* CuAuIn2S4 (Fmm2): r²SCAN shear modulus of elasticity 18.8 GPa, E-modulus 50.5 GPa, Poisson's ratio (μ) 0.34, density 5.62 g/cc, bulk modulus 52.1 GPa, universal anisotropy index A^U 2.1
* Ba2ZnSi2O7 (C2/c): r2SCAN shifted to the HSE06 gap direct-transition absorption onset at α = 1 × 10⁴ cm⁻¹ 6.38 eV, calculated absorption edge offset above Eg 0.46 eV, direct-transition absorption onset at α = 10 × 10⁴ cm⁻¹ 7.20 eV, direct optical absorption coefficient α at λ = 589 nm 0.00 per μm, η_max of an ideal 0.5 μm thick solar cell (direct transitions only) 0.0 %
* SrCo4In2Ge4 (#121): r²SCAN Co–Ge nearest-neighbor distance 2.29 Å, Co–In nearest-neighbor distance 2.68 Å, Sr–Ge nearest-neighbor distance 3.09 Å
* Sc6RhBi2 (#189): r²SCAN cell volume per atom 23.2 Å^3/atom
* CaTiTeO6 (#149): r2SCAN shifted to the HSE06 gap refractive index for 589 nm light polarised normal to the c axis 2.04, index of refraction for c-polarized light (589 nm) 1.89
* Rb2Cd3O4 (#15): r²SCAN m*_DOS (electrons) 0.29 m_0, effective density of states at the conduction band edge at 300 K 3.9e+18 cm^-3, spacing of the two lowest CBs 2.58 eV, hole effective mass mp* 2.9 m_0, hole DOS mass mdh 3.6 m_0, Nv at 300 K 1.7e+20 cm^-3
* C10H8Cl3NOS (#2): r2SCAN+rVV10 cell volume per atom 12.0 Å^3/atom [lab value: volume 12.88 Å³/atom (298 K, diffraction)]
* InGaSeS (#156): r2SCAN+rVV10 In 5s orbital occupancy per atom 1.1, barycentre of the filled part of the In 5s band referenced to the valence band edge Ev -5.64 eV, In 5p orbital occupancy per atom 1.7, Ga 4s orbital occupancy per atom 1.1, barycentre of the filled part of the Ga 4s band referenced to the valence band edge Ev -6.83 eV, Ga 4p orbital occupancy per atom 1.7